r²SCAN gives ZnCd3STe3 [Cm] an average distance d_avg from Zn to the 4 nearest atoms of 2.583 Å and an average distance d_avg from Cd to the 4 nearest atoms of 2.766 Å.
PBEsol gives LiRuP2O6 [R3] (remark: doubtful) a ρ of 2.605 g/cc and a lattice parameter c of 21.07 Å.
PBEsol+DMFT gives Fe4HfSi3 [P4/mmm] (-2% biaxial strain in the (001) plane) a theoretical bandgap energy of 0.00 eV.
r²SCAN predicts that Ca4SeTe3 [Cmmm] has an atomic volume of 30.9 Å3/atom.
SevenNet-0 (machine-learned potential) gives Hf2NiAu [P4mm] a single-crystal elastic constant C44 of 17.85 GPa, a Poisson's ratio (Voigt–Reuss–Hill average) of 0.435, a polycrystalline longitudinal sound velocity of 3.758 km/s, a polycrystalline shear wave velocity of 1.274 km/s and a ΘD (elastic) of 164.6 K.
HSE06 predicts that ZnAl2SiN4 [I-42m] has a formation energy from the elements of -1.18 eV per atom.
r²SCAN gives In4Ga3P2As5 [R3m] an atomic volume of 25.3 Å3/atom.
PET-OMat-S (machine-learned potential) predicts that TiNi5Sb [P4/mmm] has a single-crystal elastic constant C44 of 77.63 GPa, a Poisson's ratio (Voigt–Reuss–Hill average) of 0.312, a polycrystalline longitudinal sound velocity of 5.435 km/s, a polycrystalline shear wave velocity of 2.844 km/s and a ΘD (elastic) of 397.9 K.
RS-DDH gives YGa2AlN4 [Pm] a theoretical smallest valence-to-conduction band gap at the same k-point of 3.091 eV.
rigid-ion Morse (force field) predicts that silicon(IV) oxide [P1] has an atomic volume of 17.9 Å3/atom. As measured, it has a volume of 14.74 Å³/atom (diffraction).
PBEsol predicts that AlGa2B6 [R-3m] has a bulk modulus of 173 GPa.
PBEsol predicts that BaCaLi2P2 [P-3m1] has a lowest zone-centre optic mode frequency (negative when imaginary) of 83.23 cm-1, an average lattice thermal conductivity at 300 K of 1.574 W/(m K), a lattice thermal conductivity κ⊥ (normal to c) at 300 K of 1.859 W/(m K), a κL along the c axis at 300 K of 1.002 W/(m K) and a mean κ_lat of the monoisotopic crystal at T = 300 K of 1.587 W/(m K).
r²SCAN gives MgCdZn2S4 [I-42m] (remark: without LO-TO splitting) a highest-frequency Γ mode without LO–TO splitting of 372 cm-1.
TM predicts that Hf2ZrTaN4 [Pmm2] has a formation energy from the elements of -1.67 eV per atom.
r²SCAN gives CoPdCu2N [P4/mmm] (-4.5% biaxial strain in the (001) plane) a net magnetic moment μ of 0.37 Bohr magnetons per atom.
MACE-MPA-0 (machine-learned potential) predicts that MgHg4STe4 [I-4m2] (-1.5% biaxial strain in the (001) plane) has an atomic volume of 34.1 Å3/atom.
PBEsol gives MgBe3Te4 [P-43m] an atomic volume of 24.7 Å3/atom.
SCAN gives Na2Mg2PAs [P4mm] a theoretical smallest valence-to-conduction band gap at the same k-point of 1.942 eV.
PBEsol gives ZrPtIn5 [P4/mmm] an atomic volume of 21.7 Å3/atom.
MACE-MPA-0 (machine-learned potential) predicts that YGaAl2 [P4/mmm] has a lowest zone-centre optic mode frequency (negative when imaginary) of 93.63 cm-1.
PBEsol gives SrCaHgGe [I-4m2] a maximum zone-centre phonon frequency ω_max of the modelled cell of 174.2 cm-1 and a mixing energy relative to Sr2HgGe and Ca2HgGe in the Fm-3m structure of 10.21 meV/atom.
HSE06 predicts that TiTaNb4N6 [P-6m2] has a mean density of states in a window of roughly ±0.4 eV centred on EF of 0.186 states/eV per atom.
PBEsol gives TlGaCl2F4 [C2/m] a polycrystalline shear modulus in the Voigt-Reuss-Hill approximation of 20.29 GPa, an aggregate Young's modulus Y (VRH) of 47.82 GPa, a maximum zone-centre phonon frequency ω_max of the modelled cell of 495.5 cm-1, a Poisson's ratio (Voigt–Reuss–Hill average) of 0.179, a polycrystalline longitudinal sound velocity of 3.147 km/s and a polycrystalline shear wave velocity of 1.968 km/s.
HSE03 predicts that lithium metatantalate [Cmmm] has a theoretical bandgap energy of 3.59 eV. Measurements on LiTaO3 (R3c) find a band gap of 4.7 eV.
PET-OMAD-S (machine-learned potential) gives InGa3AsSb3 [R3m] a formation energy from the elements of -0.11 eV per atom.
GW (G0W0 from PBE) gives rock salt barium monotelluride [Fm-3m] (+1.5% biaxial strain in the (110) plane) a theoretical bandgap energy of 2.51 eV.
AM05 predicts that Sc2Co3Ir3B4 [Cmmm] (remark: doubtful: the cell and its end members may not have kept one structure) has a mixing energy relative to ScIr3B2 and ScCo3B2 in the P6/mmm structure of 5.829 meV/atom.
r²SCAN gives B2AsP [R3m] (4 + 4 superlattice) an atomic volume of 12.7 Å3/atom.
HSE06 predicts that CsAg2Br3 [Immm] (remark: without LO-TO splitting) has a highest-frequency Γ mode without LO–TO splitting of 138 cm-1.
HSE06 predicts that Ta3Rh5 [Cmmm] (-0.8% biaxial strain in the (001) plane) has a theoretical bandgap energy of 0.00 eV.
HSE06 gives RbNaCdF6 [P312] (remark: doubtful: a missing or small moment may come from starting with too little spin, or none) a theoretical bandgap energy of 0.00 eV.
PBEsol gives SrBiS2Cl [C2/m] an atomic volume of 28.2 Å3/atom.